Simulation summary

Cu3BrI2 in Imm2, (1 0 0)-oriented surface, 8.5-Å-thick slab by PW91 -> electron affinity 2.86 eV
platinum(II) sulfide, slab model of the (101) surface, ~9 Å thick, outermost S replaced by O by DFT-PBEsol -> electron affinity 5.05 eV
Pb3Se2Te in P2_1/m, (0 1 0)-oriented surface, 6.6-Å-thick slab by DFT-r2SCAN -> electron affinity 3.99 eV
ordered SrClBr0.5I0.5 in R3m, (11-20)-oriented surface, 7.2-Å-thick slab by PBE+D3 -> electron affinity 2.12 eV
Janus PtSSe in P3m1, sheet, 2 layers by rev-vdW-DF2 (remark: doubtful) -> electron affinity 4.34 eV
PbPTe3 in R-3, freestanding sheet, 2 monolayers by rev-vdW-DF2 -> electron affinity 4.35 eV
alpha-tin monoxide in P4/nmm, freestanding sheet, 2 monolayers by optB86b-vdW -> electron affinity 3.63 eV; vs experiment: SnO (P4/nmm): electron affinity = 3.8 eV (printed film about 4 nm thick, UPS)
Sb2STe2 in C2/m, (0 1 0)-oriented surface, 4.1-Å-thick slab by revPBE+D3(BJ) -> electron affinity 3.64 eV
molybdenum disulfide, substitutional tungsten impurity at the molybdenum site in a sheet, 1 of 12 replaced by HSE06@PBE -> electron affinity 3.87 eV
K2PtH4 in I4/mmm, (100) surface, 8.5 Å film by DFT (LDA) -> electron affinity 2.47 eV
Al3BN4, freestanding sheet by RPBE -> electron affinity 1.81 eV
scandium aluminate in R3m, (11-20)-oriented surface, 9.6-Å-thick slab by DFT-PBEsol -> electron affinity 2.37 eV
SnPtS2Se2, sheet by DFT (LDA) -> electron affinity 4.92 eV
matlockite-type bismuth oxyiodide, freestanding sheet, 2 monolayers by LAK -> electron affinity 4.48 eV
ordered InBr0.5I0.5 in Amm2, (0 1 0)-oriented surface, 9.3-Å-thick slab by r2SCAN+rVV10 -> electron affinity 3.50 eV
Ga3PAs2 in P6_3mc, (10-10)-oriented surface, 6.8-Å-thick slab by PBE+D3 -> electron affinity 3.74 eV
SnPtSe4 in P2/m, freestanding sheet, 1 ML by DFT (LDA) -> electron affinity 4.81 eV
ordered InSe0.5S0.5 in R3m, freestanding sheet, 1 ML by RPBE+D3 (remark: doubtful) -> electron affinity 4.42 eV
Ca4ZnO5 in I4/m, (1 1 0)-oriented surface, 21.1-Å-thick slab by HSE06@PBE -> electron affinity 1.17 eV
W2MoTe2S2Se2, sheet by DFT-PBEsol -> electron affinity 3.59 eV
γ-indium monoselenide in R3m, freestanding sheet, 3 monolayers by DFT (LDA) -> electron affinity 5.12 eV; vs experiment: InSe (layered, R3m): electron affinity = 4.45 eV (few layers)
Bi3SbTe3Se3, sheet by SCAN -> electron affinity 4.80 eV
4H-silicon carbide in P6_3mc, (10-10)-oriented surface, slab thickness 10.7 Å, H-passivated by DFT-PBEsol -> electron affinity 2.53 eV
ordered Mg0.5Zn0.5O in R3m, (11-20)-oriented surface, 6.5-Å-thick slab by DFT-r2SCAN -> electron affinity 3.21 eV
In2AlAs3 in I-4m2, (1 0 0)-oriented surface, 10.5-Å-thick slab by DFT-PBEsol -> electron affinity 4.29 eV
ordered AlTe0.25Se0.25S0.5, neutral sulfur vacancy defect (site 2 of 2) in a sheet, simulation box of 32 atoms by HSE06@PBE (remark: doubtful) -> electron affinity 4.01 eV
lithium aluminum disulfide in P3m1, (11-20)-oriented surface, 5.6-Å-thick slab by DFT-PBEsol -> electron affinity 3.49 eV
ordered AlIn0.5Ga0.5O3 in P-3m1, (10-10)-oriented surface, 5.4-Å-thick slab by HSE06@PBE -> electron affinity 4.04 eV
cesium chloride, slab model of the (110) surface, ~14 Å thick, outermost Cl replaced by F by DFT-PBE -> electron affinity 0.77 eV
WZ gallium arsenide, (11-20)-oriented surface, 6.0-Å-thick slab by DFT-PBEsol -> electron affinity 4.53 eV; vs experiment: GaAs (F-43m): electron affinity = 4.07 eV (300 K)
InGa2As3 in Imm2, (1 0 0)-oriented surface, 8.1-Å-thick slab by PBE0@PBE -> electron affinity 3.31 eV
Ge2TeSe, sheet by DFT-PBE -> electron affinity 3.36 eV